Ba2 Ga1 Te5 Y1 [Cmc21], geometry: r2SCAN-rVV10 / G₀W₀@HSE06 / computed minimum direct band gap 1.63 eV; vs experiment: band gap 1.08 eV (powder, diffuse reflectance)
Ca1 O5 Si1 Ti1 [C2/c] / B3LYP / computed minimum direct band gap 4.99 eV
wurtzite BeO [P63mc] / PBE0 / computed minimum direct band gap 10.39 eV; vs experiment: band gap 10.59 eV (ground-state structure, not zinc-blende)
NdScO3 [Pnma] / r2SCANh (remark: 4f levels left out) / computed minimum direct band gap 5.88 eV; vs experiment: NdScO3 (Pnma): band gap 5.52 eV (film, ellipsometry)
cubic BaZrO3 [Pm-3m], on the r2SCAN structure / r2SCANh / computed minimum direct band gap 4.81 eV; vs experiment: smallest direct gap 5.3 eV (cubic perovskite, Gamma-Gamma)
cubic CsSnCl3 [Pm-3m], on the r2SCAN+rVV10 structure / B3LYP / computed minimum direct band gap 1.62 eV; vs experiment: band gap 2.83 eV (cubic perovskite, powder, 300 K, UV-visible diffuse reflectance)
wolframite InTaO4, based on the r2SCAN crystal structure / CAM-B3LYP / computed minimum direct band gap 8.65 eV
bismuthinite (Bi2S3) [Pnma] / PBE / computed minimum direct band gap 1.39 eV; vs experiment: Bi2S3 (Pnma): smallest direct gap 1.7 eV (electrodeposited film)
B6 Na3 O13 V1 [P212121], based on the r2SCAN crystal structure / mTASK / computed minimum direct band gap 4.55 eV
Cs1 Li1 O4 S1 [Pnma] / r2SCAN0 / computed minimum direct band gap 8.34 eV
Ba5Nb4O15 [P-3m1], on the r2SCAN structure / HSE06 / computed minimum direct band gap 4.18 eV; vs experiment: smallest direct gap 3.9 eV (powder, diffuse reflectance)
Cs2 Ge3 Se8 Zn1 [P212121], geometry: r2SCAN-rVV10 / G₀W₀@r2SCAN, plus r2SCAN's shift by spin-orbit coupling / computed minimum direct band gap 2.81 eV; vs experiment: band gap 2.31 eV (orthorhombic)
Heusler alloy Ru2TiGe / r2SCAN0 / computed minimum direct band gap 1.67 eV
Sr3Cr2O8 [R-3m] / HSE06 / computed minimum direct band gap 2.35 eV
O11 Pr2 Te4 [C2/c] / PBE (remark: 4f levels left out) / computed minimum direct band gap 3.48 eV
As2 Zn3 [P42/nmc], based on the r2SCAN crystal structure / PBE0 / computed minimum direct band gap 1.21 eV; vs experiment: As2 Zn3 (I41/acd): band gap 1.0 eV
rhombohedral perovskite CsGeCl3, geometry: r2SCAN-rVV10 / DD-RSH-CAM with spin-orbit coupling / computed minimum direct band gap 3.18 eV
monoclinic NiP2 [C2/c] / HSE06+D3 (remark: D3 may have made this false) / computed minimum direct band gap 1.25 eV; vs experiment: band gap 0.5 eV (monoclinic, polycrystal, thermal gap extrapolated to 0 K, resistivity vs temperature)
zircon-type YAsO4 / B3LYP / computed minimum direct band gap 6.22 eV
Mg48Si34O85(OH)62 [Pm] / B3LYP / computed minimum direct band gap 6.56 eV
B3 Cs1 Ge1 O7 [Pna21] / B3LYP / computed minimum direct band gap 6.70 eV; vs experiment: band gap 5.76 eV
Ba4 Ga4 Se12 Sn1 [P-421c], geometry: r2SCAN-rVV10 / G₀W₀@r2SCAN / computed minimum direct band gap 2.92 eV; vs experiment: band gap 2.16 eV (tetragonal)
La10 O1 Se14 [I41/acd] / HSE06+D3 / computed minimum direct band gap 2.24 eV
cubic spinel Ge3N4, based on the r2SCAN crystal structure / DD-r2SCANH with spin-orbit coupling / computed minimum direct band gap 3.82 eV